MgZn2O3 (space group I-4m2), +0.5% biaxial strain in the (100) plane by HSE06@PBE -> calculated smallest direct gap 3.204 eV; vs measured: MgZn2O3 (alloy, P63mc): band gap = 3.99 eV (film, optical transmission)
HfSnS4, 2D form by rev-vdW-DF2 -> ionization energy 6.76 eV
WMo2S4Se2 (space group Cm, No. 8) by PBE+D3(BJ) (remark: doubtful) -> electron effective mass 0.58 electron masses
ordered GeS0.5Se0.5 (space group Pmn21, No. 31) by DFT (LDA) -> electron effective mass 0.28 electron masses
ordered Ge0.75Sn0.25 (space group P2/m, No. 10) by PET-OMat-S (machine-learned potential) (remark: without LO-TO splitting) -> highest zone-center phonon 263 cm⁻¹
Ge2N2O (space group Cmc21, No. 36), -3% (010) biaxial strain, out-of-plane dimension fixed by AM05 -> calculated smallest direct gap 3.051 eV
ordered Sn0.5Si0.5O2 (space group P21, No. 4), (010) in-plane biaxial strain of -1.5% by PBE0@PBE (remark: doubtful: the step to a band edge, which was taken from another method's bands, may not hold here) -> calculated band gap 4.96 eV
SrPbAsI (space group Pmm2) by revTPSS (remark: doubtful: the gap is so narrow that the bands may be inverted) -> hole mass (harmonic mean over directions) 0.738 m_e
In2Ga3AlN6 (space group Cm, No. 8), (100) in-plane biaxial strain of -1.2% by DFT-PBE -> electron effective mass 0.13 electron masses
MoSeTe, sheet by DFT-PBEsol -> calculated band gap 1.40 eV
CdCl2-type NiI2 (space group R-3m, No. 166) by vdW-DF-C09 (remark: not the ground state) -> magnetic moment 0.64 μB per atom
NbMoSSe3 (space group P3m1, No. 156) by PBE+D3(BJ) -> density 6.409 g/cm³, mean distance to the nearest neighbour 2.517 Å, lattice constant a 3.321 Å, lattice constant c 12.42 Å, mean distance from the Nb site to its 6 nearest neighbours 2.522 Å